| compound | space group | theory | remark | result | measured |
|---|---|---|---|---|---|
| WSe2 on MoSSe | - | r²SCAN+rVV10 | - | interlayer binding energy per unit area 17.6 meV/Å^2; van der Waals gap 3.54 Å; interfacial dipole -0.0185 eV | - |
| Al2ScZr5 | P4/mmm | r2SCAN meta-GGA | - | calculated E_gap 0.0 eV | - |
| Zr(10-10) (P6_3/mmc) contact on MgGeN2(100) (Pna2_1) | - | r²SCAN+rVV10 with HSE06 band edges | this method failed a lab check: a barrier's change between two metals on one substrate | ΦBn 1.58 eV; ΦBp 2.58 eV | - |
| TaIr3(100) (Pm-3m)/Co2MnGa(100) (Fm-3m), lattice match 2 | - | r²SCAN+rVV10 | - | work of separation W_sep 6.68 J m-2; smallest cross-interface atomic separation 2.58 Å; junction contact potential 0.604 eV | - |
| CdS(100) (F-43m)/ZnGa2O4(100) (Fd-3m) heterostructure, lattice match 2 | - | r²SCAN+rVV10 with HSE06 band edges | - | valence band step from the substrate to the film 2.25 eV; conduction band step from the substrate to the film -0.0615 eV | - |
| In0.8125Ga0.1875As/Al0.5625Ga0.4375As0.5Sb0.5 on InP(001) | - | HSE06 + SOC | - | conduction band step from the first layer to the second layer 1.16 eV; valence band step from the second layer to the first layer -0.0578 eV; calculated Eg(first layer) 0.421 eV; calculated Eg(second layer) 1.53 eV | - |
| YSi2(001) (I4_1/amd) contact on NaCl(100) (Fm-3m) | - | r²SCAN+rVV10 with HSE06 band edges | this method failed a lab check: a barrier's change between two metals on one substrate | ΦBn 3.00 eV; ΦBp 3.68 eV | - |
| BaF2(111) (Fm-3m)/LiCl(100) (Fm-3m) | - | r²SCAN+rVV10 | - | work of separation W_sep 0.484 J m-2; smallest cross-interface atomic separation 1.92 Å; interfacial dipole -1.11 eV | - |
| CoFe4MnRh2 | P4/nmm | r2SCAN meta-GGA | - | strain ε of the best symmetry-retaining coincidence lattice with InP(001) 0.7 %; area of the smallest interface cell matching the InP(001) substrate to within 2% 17 Å²; misfit strain ε on the InP(001) substrate (optimal simple match with symmetry preserved) 0.7 %; misfit strain for the best simple lattice match to InP(001) 0.7 % | - |
| InF3(0001) (R-3c)/CaF2(111) (Fm-3m) heterostructure | - | r²SCAN+rVV10 with HSE06 band edges | - | valence band step from the substrate to the film -0.818 eV; conduction band step from the substrate to the film -3.87 eV | - |
| Sc2NbWC3H | R3m | r2SCAN meta-GGA | - | calculated E_gap 0.0 eV | - |
| Ba3SnO(111) (Pm-3m)/V2AlC(0001) (P6_3/mmc) | - | r²SCAN+rVV10 | - | work of separation W_sep 2.29 J m-2; smallest cross-interface atomic separation 2.88 Å; junction contact potential -2.31 eV | - |
| LaOCl(001) (P4/nmm)/InSe(0001) (R3m) heterostructure | - | r²SCAN+rVV10 with HSE06 band edges | - | valence band step from the substrate to the film -2.28 eV; conduction band step from the substrate to the film 2.20 eV | - |
| MgF2(100) (P4_2/mnm)/Ba3W2O9(11-20) (R-3c) heterostructure | - | r²SCAN+rVV10 with HSE06 band edges | - | valence band step from the substrate to the film -4.23 eV; conduction band step from the substrate to the film 0.479 eV | - |
| FeSb2Ti2 | P-6m2 | r2SCAN meta-GGA | the magnetic order is undecided | magnetic moment per atom 0.0 μB per atom | - |
| TiN(100) (Fm-3m)/ZrSe3(001) (P2_1/m) | - | r²SCAN+rVV10 | this method failed a lab check: work of separation | work of separation W_sep 1.00 J m-2 | - |
| Ga2O3(100) (C2/m)/CuRhO2(01-12) (R-3m) heterostructure | - | r²SCAN+rVV10 with HSE06 band edges | - | valence band step from the substrate to the film -2.31 eV; conduction band step from the substrate to the film -0.435 eV | - |
| Fm-3m Pt(100) on C2/m Ga2O3(100), fit 2 | - | r²SCAN+rVV10 | this method failed a lab check: work of separation | work of separation W_sep 1.00 J m-2 | - |
| In(101) (I4/mmm) contact on InF3(01-12) (R-3c) | - | r²SCAN+rVV10 with HSE06 band edges | this method failed a lab check: a barrier's change between two metals on one substrate | ΦBn 0.777 eV; ΦBp 5.66 eV | - |
| P63mc ZnO(10-10) on Pca21 HfO2(100) | - | r²SCAN+rVV10 with HSE06 band edges | - | valence band step from the substrate to the film 1.21 eV; conduction band step from the substrate to the film -2.30 eV | the interface of HfO2 with ZnO: conduction band offset = 2.29 eV (HfO2's edge is the higher) |
| tellurium trioxide | P321 | HSE06 hybrid DFT | - | calculated E_gap 2.2 eV | TeO3 (VF3-type rhombohedral (phase I, beta-TeO3), R-3c): band gap = 3.25 eV (powder) |
| KH(100) (Fm-3m)/K2MgH4(001) (I4/mmm) heterostructure | - | r²SCAN+rVV10 with HSE06 band edges | - | valence band step from the substrate to the film -0.468 eV; conduction band step from the substrate to the film -0.565 eV | - |
| Fm-3m NaCl(100) on I-42d CuAlS2(110) | - | r²SCAN+rVV10 | - | work of separation W_sep 0.374 J m-2; smallest cross-interface atomic separation 2.30 Å; interfacial dipole -2.07 eV | - |
| Mg(0001) (P6_3/mmc)/YGe(010) (Cmcm), lattice match 3 | - | r²SCAN+rVV10 | - | work of separation W_sep 1.61 J m-2; smallest cross-interface atomic separation 2.67 Å; junction contact potential -0.558 eV | - |